CsLaO12P4 [#4]; BEEF-vdW; lattice constant a: 7.335 Å; lattice constant b: 9.441 Å; lattice constant c: 8.971 Å; cell angle β: 99.68 degrees
ZrSiO4 [I41/amd], on the r2SCAN structure; DD-RSH-CAM with spin-orbit coupling; calculated band gap: 8.03 eV; vs lab value: band gap = 7.1 eV (estimate from synchrotron-excited luminescence spectra)
infinite-layer LaNiO2; RPBE; elastic constant C33: 225 GPa; elastic constant C44: 32.6 GPa; elastic constant C66: 74.4 GPa
wurtzite CdSe [#186]; r²SCAN; electronic permittivity: 6.39; vs lab value: electronic permittivity = 5.98 (wurtzite, directional average)
L21 Ru2SiTi; BLYP; formation energy: -0.73 eV/atom
312 MAX phase C2GeTi3; HSE06+D3; elastic constant C33: 410 GPa; elastic constant C44: 176 GPa; elastic constant C66: 160 GPa
Se5SnSr2 [#18]; r²SCAN+D4; lattice constant a: 12.137 Å; lattice constant b: 16.693 Å; lattice constant c: 8.660 Å; vs lab value: a = 12.057, b = 16.583, c = 8.639 Å (293 K, diffraction, on the paper's own axes)
antifluorite Li2Se; vdW-DF2; formation energy: -1.41 eV/atom; vs lab value: formation enthalpy = -1.528 eV/atom (calorimetry)
spinel MnCr2S4 [Fd-3m]; r²SCAN; formation energy: -1.11 eV/atom
orthoferrite FeO3Yb; r²SCAN; cohesive energy: 5.62 eV per atom
orthorhombic FeLuO3 [#62]; rev-vdW-DF2 (remark: in its own antiferromagnetic order); net magnetic moment: 0.00 μB/atom; vs lab value: saturation moment per atom = 0.0108 μB (orthoferrite, in a saturating field, weak ferromagnetic moment of canted antiferromagnet)
alunite (Al3H6KO14S2); LDA; isotropic shear modulus: 61.1 GPa; isotropic Young's modulus: 146 GPa; isotropic Poisson's ratio: 0.196; elastic constant C11: 213 GPa; elastic constant C12: 57.9 GPa; elastic constant C13: 37.8 GPa
spinel CdS4Yb2; rev-vdW-DF2; calculated band gap: 0.00 eV; vs lab value: band gap = 2.4 eV (powder, 300 K, optical)
TmPt3 [Pm-3m]; OFR2; formation energy: -1.12 eV/atom; vs lab value: formation enthalpy = -364.4 kJ/mol, or -0.9442 eV/atom (powder, direct synthesis calorimetry)
GaGd4S9Sb [#41]; r²SCAN+D4; volume: 22.2 Å³/atom; vs lab value: volume = 22.16 Å³/atom (293 K, diffraction)
dwornikite (NiSO4·H2O); BEEF-vdW; calculated band gap: 1.63 eV
L12 FeNi3 [Pm-3m]; PBE+D3; spin moment of Fe: 2.87 μB; spin moment of Ni: 0.68 μB; vs lab value: ordered moment = 3 μB (for Fe, ordered alloy, approximate value, neutron scattering), ordered moment = 0.6 μB (for Ni, ordered alloy, neutron diffraction and magnetization)
cubic Laves phase HoPt2; MACE-MPA-0 (a learned potential that was trained on PBE), at its own relaxed structure and not DFT's; formation energy: -1.13 eV/atom
Zn3As2 [P42/nmc]; PBE; lattice constant a: 8.442 Å; lattice constant c: 11.886 Å; vs lab value: a = 8.32, c = 11.76 Å (Zn3P2 type)
Na2O3S [#147]; r²SCAN+rVV10; cohesive energy: 4.17 eV per atom; vs lab value: cohesive energy = 2364 kJ/mol, or 4.0835 eV per atom (298 K)
alpha-NbO2 [I41/a]; BLYP; electronic permittivity: 12.1; vs lab value: electronic permittivity = 7.2 (low-temperature phase (distorted rutile), in the basal plane, 298 K, IR reflectance oscillator fit)
Ge2Hf3 [#127]; r²SCANh; volume: 18.7 Å³/atom
Ir2S3 [#60]; LDA; volume: 15.2 Å³/atom
alamosite (O3PbSi); SCAN; formation energy: -2.33 eV/atom; vs lab value: formation enthalpy = -2.372 eV/atom (alamosite)